| compound | space group | case | method | average volume per atom [Å3/atom] | expt. |
|---|---|---|---|---|---|
| BePtSe3 | P3m1 | - | r2SCAN+rVV10 | 19.7 | - |
| CoRuWTe6 | Pnma | - | r2SCAN+rVV10 | 23.1 | - |
| CuAuCrO5 | Cmc21 | - | r2SCAN+U | 15.0 | - |
| Cu5Co4Se8 | P-4m2 | - | r²SCAN | 19.8 | - |
| Ta7Si | C2/m | - | r²SCAN | 17.5 | - |
| V2WO7 | P21 | - | r2SCAN+U+rVV10 | 10.5 | - |
| Y4SbO4I | C2/m | - | r²SCAN | 19.5 | - |
| Nb5Fe3 | Im-3m | - | GGA-PBEsol | 14.7 | - |
| Cu3MoO3 | P-1 | - | r²SCAN | 12.7 | - |
| GeTaWS7 | Pmc21 | - | r2SCAN+rVV10 | 19.5 | - |
| IrZn2Sb | P63/mmc | - | r2SCAN+rVV10 | 19.6 | - |
| FeRuPd2Al4 | P4/mmm | - | r²SCAN | 13.3 | - |
| LiFeGe | F-43m | - | r²SCAN | 16.3 | - |
| RhRu2O6 | Pbcn | - | r²SCAN | 10.3 | - |
| δ-AlO(OH) | Pmn21 | - | r²SCAN | 7.0 | volume 7.05 Å³/atom (diffraction) |
| Sc8CrCo15 | R-3m | spin-unpolarized | r²SCAN | 13.1 | - |